Q: What does band alignment in G0W0 (on r2SCAN's bands) give for the (0 1 0) surface plane of InCrNbO7 (P-1) (remark: about 1.0 eV more on a face of like energy)?
A: The G0W0 ionization potential is 9.02 eV and the one-shot GW electron affinity at the most stable facet is 4.18 eV.

Q: What does band alignment in G0W0 (on r2SCAN's bands) give for the (10-14) surface of CsNdTe2 (R-3m) (remark: 4f levels left out)?
A: The G0W0 ionization potential is 5.36 eV and the one-shot GW electron affinity at the most stable facet is 2.86 eV.

Q: What does band alignment in G0W0 (on r2SCAN's bands) give for the (111) surface of InBrCl2 (Fddd)?
A: The G0W0 ionization potential is 9.73 eV and the G0W0 electron affinity is 4.51 eV.

Q: What does band alignment in G0W0 (on r2SCAN's bands) give for the (011) surface of NaTlAs4O12 (C2/m) (remark: about 0.7 eV less on a face of like energy)?
A: The G0W0 ionization potential is 10.06 eV and the one-shot GW electron affinity at the most stable facet is 6.38 eV.

Q: What does band alignment in G0W0 (on r2SCAN's bands) give for the (10-10) surface plane of Cd(OH)F (cadmium hydroxyfluoride) (P63mc) (remark: a learned potential puts a cut that couldn't be used 0.06 J/m² lower; the crystal distorts in a learned potential)?
A: The G0W0 ionization potential is 8.51 eV and the G0W0 electron affinity is 3.55 eV.

Q: What does band alignment in G0W0 (on r2SCAN's bands) give for the (001) surface of (H3O)Ti2O3(HF)F3·2H2O (P-1)?
A: The G0W0 ionization potential is 10.81 eV and the one-shot GW electron affinity at the most stable facet is 5.53 eV.

Task: estimate the band alignment in G0W0 (on r2SCAN's bands) result for the (11-22) surface of ZnGaIO6 (P312).
Answer: G0W0 ionization potential 9.78 eV and one-shot GW electron affinity at the most stable facet 7.88 eV

Task: estimate the band alignment in G0W0 (on r2SCAN's bands) result for the (0 1 0) surface plane of NbO2(NO3) (P-1).
Answer: G0W0 ionization potential 9.68 eV and one-shot GW electron affinity at the most stable facet 5.32 eV

Q: What does band alignment in G0W0 (on r2SCAN's bands) give for the (10-10) surface plane of RaTe (radium telluride) (P63/mmc) (remark: about 1.7 eV less on a face of like energy)?
A: The G0W0 ionization potential is 6.35 eV and the one-shot GW electron affinity at the most stable facet is 2.94 eV.

Task: estimate the band alignment in G0W0 (on r2SCAN's bands) result for the (0 0 1) surface plane of CrSn2O4(PO4)2 (P21/c).
Answer: G0W0 ionization potential 10.82 eV and G0W0 electron affinity 5.80 eV

Task: estimate the band alignment in G0W0 (on r2SCAN's bands) result for the (0 0 1) surface plane of Ba8Bi4Rh3IrO20 (P1) (remark: from the mean of two faces 0.6 eV apart).
Answer: G0W0 ionization potential 2.85 eV and G0W0 electron affinity 1.95 eV

Q: What does band alignment in G0W0 (on r2SCAN's bands) give for the (0 1 0) surface plane of LiAlGe2Se4 (P21/c) (against: water)?
A: The G0W0 ionization potential is 6.36 eV, the G0W0 electron affinity is 3.71 eV, the height of the G0W0 conduction band minimum above the proton reduction level at pH 7 is 0.32 eV, the OER overpotential χ(O₂) supplied by the G₀W₀ valence band edge at pH 7 is 1.11 eV and the G₀W₀ minimum band-edge margin for overall water splitting at neutral pH on the lowest-energy surface is 0.32 eV.

Task: estimate the band alignment in G0W0 (on r2SCAN's bands) result for the (1 1 1) surface plane of Sr4Sm4Ga3AlO16 (P4mm) (remark: about 0.7 eV less on a face of like energy; a learned potential puts a cut that couldn't be used 0.23 J/m² lower; 4f levels left out).
Answer: G0W0 ionization potential 6.41 eV, G0W0 electron affinity 2.53 eV, G0W0 valence band offset (hole barrier) from CdTe at the most stable surface 0.12 eV and lower of the electron and hole barriers from CdTe (G0W0) 0.12 eV

Q: What does band alignment in G0W0 (on r2SCAN's bands) give for the (1 1 0) surface plane of AlSb (aluminum antimonide)?
A: The G0W0 ionization potential is 5.70 eV and the one-shot GW electron affinity at the most stable facet is 3.72 eV.
In the lab, it shows an ionisation energy of 5.22 eV ((110) face) and an electron affinity of 3.65 eV (single crystal, (110) face, photoelectric threshold minus gap).

Task: estimate the band alignment in G0W0 (on r2SCAN's bands) result for the (0 0 1) surface plane of KNa3Pt4As4S8 (P1) (against: InP) (remark: from the mean of two faces 0.4 eV apart).
Answer: G0W0 ionization potential 5.52 eV, G0W0 electron affinity 2.78 eV, G₀W₀ CBO vs. InP 1.76 eV, E_v(InP) − E_v at the G0W0 level -0.47 eV and lower of the electron and hole barriers from InP (G0W0) -0.47 eV

Q: What does band alignment in G0W0 (on r2SCAN's bands) give for the (0 0 1) surface plane of Cs2LiMgAsSe (C2/m)?
A: The G0W0 ionization potential is 2.50 eV and the one-shot GW electron affinity at the most stable facet is -0.33 eV.